Computed values

Formula; Space group; System; experimental value; Functional; Remark; Result
cubic Hf2BiNaO6; Fm-3m; -; -; PBEsol; -; volume 13.4 Å³ per atom
cubic Mn3GaN (manganese gallium nitride); Pm-3m; -; volume = 11.85 Å³/atom (diffraction); r2SCAN; doubtful; volume 12.9 Å³ per atom
rutile MgF2; P42/mnm; -3.6% biaxial strain in the (001) plane, other dimensions held; unstrained MgF2 (P42/mnm): highest zone-centre phonon = 515 cm⁻¹ (polarized Raman scattering at room temperature); r²SCAN+D3(BJ); without LO-TO splitting; highest phonon wavenumber at q = 0 (without LO–TO splitting) 591 cm^-1
LaYCo6Sn4; P6/mmm; -; -; vdW-DF2; doubtful; electronic density of states near the Fermi level (within about 0.4 eV) 1.059 states/eV per atom
B1 strontium sulfide; -; -; band gap = 4.1 eV (298 K); GW (G0W0 from PBEsol); -; calculated band gap 3.96 eV
tetragonal ScNaK2F6; P4/mmm; -0.8% (110) biaxial strain; -; LDA; doubtful; average electron effective mass 4.01 m0
tetragonal PdFe2Ru; P4/mmm; -; -; PBEsol; not the ground state; calculated band gap 0.00 eV
delta2-molybdenum mononitride; -; -; MoN (phase not stated): formation enthalpy = -17 kcal/mol; PBEsol; -; E_f -0.64 eV/atom
TiNb2Mo3Co7; R3m; -; -; MACE-MPA-0 (machine-learned potential); without LO-TO splitting; highest phonon wavenumber at q = 0 (without LO–TO splitting) 277 cm^-1
tetragonal ordered Hf0.5Zr0.5O2; P-4m2; +2.4% uniaxial deformation along [001]; -; PBE; -; calculated E_g (direct) 4.427 eV
monoclinic NbLa2CaO6; P21/c; in the CaLa2TiO6 lattice; -; PBEsol; -; "average nearest-neighbor distance 2.109 angstrom; avg. NN distance at the Nb site (6 neighbors) 2.022 angstrom"
zhangpeishanite (BaFCl); -; uniaxially strained by +1% along [110], zero transverse strain; -; PBE; -; "hole eff. mass (directional harmonic avg.) 1.733 m0; energy relative to the unstrained structure 0.437 meV atom⁻¹; stress along the uniaxial loading direction (positive for tension) 0.628 GPa"